formula  space group  system  method  remark  result  experiment
thulium carbodiimide  C2/m  -  hybrid DFT (HSE06)  4f levels left out  calculated minimum direct energy gap 3.85 eV; calculated fundamental gap including spin–orbit effects 3.56 eV  -
CsK2Au3Sb2  R-3m  -  r²SCAN+rVV10  -  calculated energy gap 1.10 eV  -
ordered Sr0.5Ca0.5F2  P4/mmm  (101)-oriented surface  r²SCAN+rVV10  -  ionisation potential from a semi-local functional 8.38 eV; electron affinity Eea calculated with a semilocal XC functional 0.86 eV  -
Tb2PtAl4Si2  I4/mmm  -  DFT (r2SCAN)  -  ρ 6.62 g/cm³; signed distance to the hull of all other phases (positive above) 13 meV atom⁻¹; DOS(EF) 0.31 per eV per atom  -
Hf4CN3  R-3m  (01-18) surface  RPBE  -  DFT-RPBE adsorption energy E_ads of H -0.39 eV  -
Mn3Ga  I4/mmm  (111)-oriented surface  DFT (r2SCAN)  -  specific surface energy 1.58 J/m2  -
Li2BaSnSe4  Ama2  -  HSE06+D3  -  calculated minimum direct energy gap 3.09 eV; calculated fundamental gap including spin–orbit effects 2.68 eV; ρ 4.64 g/cm³; signed distance to the hull of all other phases (positive above) 21 meV atom⁻¹  Li2BaSnSe4 (I-42m): band gap = 2.18 eV (powder)
PdGeTe4  P2/m  -  r²SCAN+rVV10  -  volume 25.6 Å³ per atom  -
Hf2Ge  I4/mcm  (100)-oriented surface, slab: large  RPBE  -  CO adsorption energy (RPBE) -2.715 eV  -
Ga4SnSb2Te  I-4  -  r²SCAN+rVV10  -  modulus of rigidity (G) 31 GPa; Young modulus 76 GPa  -
LiNiBi2  P-3m1  -  r²SCAN with the RPA's correction  -  RPA-corrected average energy of a set of vacancies 1.08 eV  -
layered monoclinic germanium disulfide  -  fluorine incorporated on the sulfur sublattice  the study of a defect in HSE06 (with r²SCAN+rVV10's lattice and size correction)  -  depth of the defect donor level from the conduction band edge (HSE06 hybrid functional) 1.47 eV; acceptor transition level of the defect above the valence band maximum (HSE06) 2.08 eV; min(ET − EV, EC − ET) for the deepest defect level in HSE06 1.47 eV  -